Calculated properties

At the LDA level, a neutral vacant gallium site (Va_Ga) in Al2 Ga1 Ge1 Mn2 in P4mm (24-atom cell) shows a density of states within about 0.4 eV of the Fermi energy of 0.546 states/eV per atom, a spin polarization near EF of -20.88 %, a net spin magnetization integrated over the cell of 17.44 μB and a largest atomic spin magnetic moment of 2.470 μB.
At the r2SCAN level, a titanium dopant on a zirconium site (Ti_Zr) (site 1 of 2) in N3 V1 Zr2 in P-3m1 (25% Ti) shows a density of states within about 0.4 eV of the Fermi energy of 0.523 states/eV per atom, a spin polarization near EF of 37.21 %, a net spin magnetization integrated over the cell of 2.848 μB and a largest atomic spin magnetic moment of 1.493 μB.
At the r2SCAN level, monoclinic NaOH in P2_1/m (remark: doubtful) shows a c lattice constant of 5.726 Å.
At the PBE level, the (010) face of Cd1 S1 Se2 Zn2 in Cm (4.1 Å film) shows a specific surface energy of 0.24 J m⁻².
At the SevenNet-l3i5 (machine-learned potential) level, a platinum dopant on an iron site (Pt_Fe) in B2 Fe1 V1 in Amm2 (1 in 7) shows a ΔE_sub of 1.59 eV.
According to r2SCAN, ordered PbS0.25Se0.25Te0.5 in Pmm2 (remark: doubtful: it includes the strain energy of another functional's geometry) has an enthalpy of formation of -0.58 eV/atom.
According to PBE0@PBE, the (11-20) face of As2 Ga3 P1 in P3m1 (9.9 Å film) has an IP of 5.81 eV.
According to rev-vdW-DF2, an atomically thin sheet of orthorhombic GeSe (3 layers) has a theoretical energy band gap of 0.89 eV. Measurements on GeSe (Pnma) find a band gap of 1.26 eV (nanostructure, 4 layers, diffuse reflectance).
According to PET-OMat-S (machine-learned potential), the (100) surface of CoPtGeSi in P21 (4.8 Å film) has a specific surface energy of 0.69 J m⁻².
According to rev-vdW-DF2, the (11-20) face of C2 Hf1 Nb1 in R-3m (6.4 Å film) has a workfunction of 3.95 eV.
At the SevenNet-0 (machine-learned potential) level, the (110) surface of rock-salt LaAs in Fm-3m (10.9 Å film) shows a specific surface energy of 1.04 J m⁻².
At the HSEsol level, Sb2 Sn1 Zn1 in I-42d shows a theoretical lowest direct bandgap of 0.426 eV. Experiment gives Sb2 Sn1 Zn1 (I-42d) a band gap of 0.4 eV (chalcopyrite, 298 K).
At the HSE06@PBE level, Al1 Ga5 P6 in Pm shows a theoretical energy band gap of 2.33 eV.
At the PBEsol level, O substituting for N (next to 6 Zr) in HfZr3N4 in Pm-3m (1 in 32) shows a density of states within about 0.4 eV of the Fermi energy of 0.311 states/eV per atom.
At the LDA level, FeB-type TiSi in Pnma shows a density of states within about 0.4 eV of the Fermi energy of 0.400 states/eV per atom.
At the MACE-MPA-0 (machine-learned potential) level, the (100) face of Mg1 O3 Si1 in C2/m (18.5 Å film) shows a specific surface energy of 0.20 J m⁻².